{"compound": "rosiaite-type MnO6Sb2", "method": "r²SCAN+U", "gap slope with pressure [meV/GPa]": -30.2, "calculated gap slope with log volume [eV]": 3.54, "calculated least direct gap slope with log volume [eV]": 3.54, "log moment slope with log volume": 0.04, "hydrostatic bulk modulus [GPa]": 117}
{"compound": "orthorhombic Eu3O7Ru", "space_group": "Cmcm", "method": "DFT (r2SCAN)", "gap slope with pressure [meV/GPa]": 13.6, "calculated gap slope with log volume [eV]": -1.77, "calculated least direct gap slope with log volume [eV]": -1.78, "log moment slope with log volume": 0.06, "hydrostatic bulk modulus [GPa]": 130}
{"compound": "orthorhombic CuLaS3Sr", "space_group": "Pnma", "method": "DFT (r2SCAN)", "gap slope with pressure [meV/GPa]": -17.8, "calculated gap slope with log volume [eV]": 1.21, "calculated least direct gap slope with log volume [eV]": 1.21, "hydrostatic bulk modulus [GPa]": 68.1}
{"compound": "hexagonal GaGeNa", "space_group": "P6_3/mmc", "method": "DFT (r2SCAN)", "gap slope with pressure [meV/GPa]": 4.1, "calculated gap slope with log volume [eV]": -0.12, "calculated least direct gap slope with log volume [eV]": -0.23, "hydrostatic bulk modulus [GPa]": 27.8}
{"compound": "rhombohedral Ir2S3", "space_group": "R-3c", "method": "DFT (r2SCAN)", "gap slope with pressure [meV/GPa]": 6.4, "calculated gap slope with log volume [eV]": -1.15, "calculated least direct gap slope with log volume [eV]": -1.53, "hydrostatic bulk modulus [GPa]": 179}
{"compound": "HIO3", "space_group": "P212121", "method": "r²SCAN+rVV10", "gap slope with pressure [meV/GPa]": -66.2, "calculated gap slope with log volume [eV]": 1.88, "calculated least direct gap slope with log volume [eV]": 1.53, "hydrostatic bulk modulus [GPa]": 28.4}
{"compound": "rhombohedral Bi2GeSe4", "space_group": "R3m", "method": "r²SCAN+rVV10", "gap slope with pressure [meV/GPa]": 36.0, "calculated gap slope with log volume [eV]": -1.12, "calculated least direct gap slope with log volume [eV]": -0.16, "hydrostatic bulk modulus [GPa]": 31.2}
{"compound": "rhombohedral B2CoO6Sn", "space_group": "R-3", "method": "r²SCAN+U", "gap slope with pressure [meV/GPa]": 21.6, "calculated gap slope with log volume [eV]": -3.50, "calculated least direct gap slope with log volume [eV]": 0.03, "log moment slope with log volume": -0.01, "hydrostatic bulk modulus [GPa]": 162}
{"compound": "In7AlSb8", "space_group": "F-43m", "method": "r²SCAN+rVV10", "gap slope with pressure [meV/GPa]": 133, "calculated gap slope with log volume [eV]": -6.30, "hydrostatic bulk modulus [GPa]": 47.4}
{"compound": "trigonal AgBiF6Zn", "space_group": "P-31c", "method": "DFT (r2SCAN)", "gap slope with pressure [meV/GPa]": -79.9, "calculated gap slope with log volume [eV]": 2.71, "calculated least direct gap slope with log volume [eV]": 2.71, "hydrostatic bulk modulus [GPa]": 33.9}
{"compound": "rhombohedral MgO", "space_group": "R-3m", "method": "DFT (r2SCAN)", "gap slope with pressure [meV/GPa]": 54.4, "calculated gap slope with log volume [eV]": -8.94, "calculated least direct gap slope with log volume [eV]": -8.95, "hydrostatic bulk modulus [GPa]": 164, "experiment": "MgO (B1 halite (rocksalt), Fm-3m): bulk modulus = 159.6 GPa (single crystal, single-crystal synchrotron XRD in diamond-anvil cell)"}
{"compound": "SrCaLaBiO6", "space_group": "Pc", "method": "DFT (r2SCAN)", "gap slope with pressure [meV/GPa]": 54.2, "calculated gap slope with log volume [eV]": -6.45, "calculated least direct gap slope with log volume [eV]": -6.71, "hydrostatic bulk modulus [GPa]": 119}
{"compound": "Ga2Te5", "space_group": "I4/m", "method": "r²SCAN+rVV10", "gap slope with pressure [meV/GPa]": -93.4, "calculated gap slope with log volume [eV]": 2.16, "calculated least direct gap slope with log volume [eV]": 2.78, "hydrostatic bulk modulus [GPa]": 23.1}
{"compound": "orthorhombic CuS5TiY2", "space_group": "Cmc2_1", "method": "DFT (r2SCAN)", "gap slope with pressure [meV/GPa]": -13.3, "calculated gap slope with log volume [eV]": 1.20, "calculated least direct gap slope with log volume [eV]": 1.04, "log moment slope with log volume": 0.75, "hydrostatic bulk modulus [GPa]": 90.1}
{"compound": "trigonal CrCu2InO4", "space_group": "P-3m1", "method": "r²SCAN+U", "gap slope with pressure [meV/GPa]": 13.7, "calculated gap slope with log volume [eV]": -2.00, "calculated least direct gap slope with log volume [eV]": -3.49, "log moment slope with log volume": 0.37, "hydrostatic bulk modulus [GPa]": 146}
{"compound": "triclinic CaBr2·4H2O", "space_group": "P-1", "method": "r²SCAN+rVV10", "gap slope with pressure [meV/GPa]": 124, "calculated gap slope with log volume [eV]": -3.36, "calculated least direct gap slope with log volume [eV]": -3.36, "hydrostatic bulk modulus [GPa]": 27.1}
{"compound": "monoclinic Ag2O4Te", "space_group": "C2/c", "method": "DFT (r2SCAN)", "gap slope with pressure [meV/GPa]": 2.3, "calculated gap slope with log volume [eV]": -0.20, "calculated least direct gap slope with log volume [eV]": -0.20, "hydrostatic bulk modulus [GPa]": 87.3}
{"compound": "C12H22N6O10", "space_group": "P-1", "method": "r²SCAN+rVV10", "gap slope with pressure [meV/GPa]": 0.4, "calculated gap slope with log volume [eV]": 0.00, "calculated least direct gap slope with log volume [eV]": -0.11, "hydrostatic bulk modulus [GPa]": 13.1}
{"compound": "tetragonal AgCu2F8In", "space_group": "I-4", "method": "DFT (r2SCAN)", "gap slope with pressure [meV/GPa]": -3.8, "calculated gap slope with log volume [eV]": 0.32, "calculated least direct gap slope with log volume [eV]": 0.25, "log moment slope with log volume": -0.02, "hydrostatic bulk modulus [GPa]": 82.9}
{"compound": "monoclinic C12H13BrO3", "space_group": "P2_1", "method": "r²SCAN+rVV10", "gap slope with pressure [meV/GPa]": -67.9, "calculated gap slope with log volume [eV]": 0.92, "calculated least direct gap slope with log volume [eV]": 0.93, "hydrostatic bulk modulus [GPa]": 13.6}
{"compound": "orthorhombic BrMnSbSe2", "space_group": "Pnma", "method": "r²SCAN+rVV10", "gap slope with pressure [meV/GPa]": 9.4, "calculated gap slope with log volume [eV]": -0.34, "calculated least direct gap slope with log volume [eV]": 0.37, "log moment slope with log volume": 0.11, "hydrostatic bulk modulus [GPa]": 36.5}
{"compound": "orthorhombic AuGaLa2Se5", "space_group": "Cmc2_1", "method": "r²SCAN+rVV10", "gap slope with pressure [meV/GPa]": 20.3, "calculated gap slope with log volume [eV]": -1.06, "calculated least direct gap slope with log volume [eV]": -1.06, "hydrostatic bulk modulus [GPa]": 52.5}
{"compound": "monoclinic CaLaO6Ti2", "space_group": "P2", "method": "r²SCAN+U", "gap slope with pressure [meV/GPa]": -28.4, "calculated gap slope with log volume [eV]": 5.00, "log moment slope with log volume": 0.39, "hydrostatic bulk modulus [GPa]": 176}
{"compound": "Na2HP3O9", "space_group": "P-1", "method": "DFT (r2SCAN)", "gap slope with pressure [meV/GPa]": 73.1, "calculated gap slope with log volume [eV]": -2.22, "calculated least direct gap slope with log volume [eV]": -2.43, "hydrostatic bulk modulus [GPa]": 30.3}
{"compound": "tetragonal CaO2SSn", "space_group": "P4mm", "method": "DFT (r2SCAN)", "gap slope with pressure [meV/GPa]": 95.5, "calculated gap slope with log volume [eV]": -9.04, "calculated least direct gap slope with log volume [eV]": -8.07, "hydrostatic bulk modulus [GPa]": 94.7}
{"compound": "tetragonal B2BaSe4", "space_group": "I4/m", "method": "DFT (r2SCAN)", "gap slope with pressure [meV/GPa]": -31.6, "calculated gap slope with log volume [eV]": 0.84, "calculated least direct gap slope with log volume [eV]": 1.35, "hydrostatic bulk modulus [GPa]": 26.7}
{"compound": "Y2MnF8", "space_group": "C2/m", "method": "r²SCAN+U", "gap slope with pressure [meV/GPa]": 67.9, "calculated gap slope with log volume [eV]": -5.02, "calculated least direct gap slope with log volume [eV]": -5.31, "log moment slope with log volume": 0.00, "hydrostatic bulk modulus [GPa]": 74.0}
{"compound": "Sr2ZnP2", "space_group": "Ibam", "method": "r²SCAN+rVV10", "gap slope with pressure [meV/GPa]": -19.9, "calculated gap slope with log volume [eV]": 1.11, "calculated least direct gap slope with log volume [eV]": 1.17, "hydrostatic bulk modulus [GPa]": 56.1}
{"compound": "monoclinic C6H12Cl2MnN4O2", "space_group": "P2_1/c", "method": "r²SCAN+rVV10", "gap slope with pressure [meV/GPa]": -106, "calculated gap slope with log volume [eV]": 1.63, "calculated least direct gap slope with log volume [eV]": 1.67, "log moment slope with log volume": 0.01, "hydrostatic bulk modulus [GPa]": 15.4}
{"compound": "monoclinic Cu8Fe2O21P4", "space_group": "C2", "method": "r²SCAN+U", "gap slope with pressure [meV/GPa]": 12.1, "calculated gap slope with log volume [eV]": -1.21, "calculated least direct gap slope with log volume [eV]": -1.49, "log moment slope with log volume": 0.02, "hydrostatic bulk modulus [GPa]": 100}
{"compound": "BiRhF6", "space_group": "R-3", "method": "DFT (r2SCAN)", "gap slope with pressure [meV/GPa]": 14.9, "calculated gap slope with log volume [eV]": -0.36, "calculated least direct gap slope with log volume [eV]": -1.10, "hydrostatic bulk modulus [GPa]": 24.4}
{"compound": "orthorhombic BaO6SrZr2", "space_group": "Cmmm", "method": "DFT (r2SCAN)", "gap slope with pressure [meV/GPa]": 10.4, "calculated gap slope with log volume [eV]": -1.62, "calculated least direct gap slope with log volume [eV]": -0.28, "hydrostatic bulk modulus [GPa]": 156}